{"formula": "half-Heusler TaIrSn", "measured": "optical gap 2.4 eV (diffuse reflectance)", "xc": "an optimally tuned hybrid with spin-orbit coupling", "calculated band gap [eV]": 1.3}
{"formula": "Re3TcC2", "sg": "P6_3/mmc, #194", "xc": "r2SCAN", "calculated band gap [eV]": 0.0}
{"formula": "Be4ZrN4", "sg": "C2/c, #15", "xc": "HSE06", "calculated band gap [eV]": 3.6}
{"formula": "BiRuSe", "sg": "P2_1/c, #14", "xc": "HSE06", "calculated band gap [eV]": 0.9}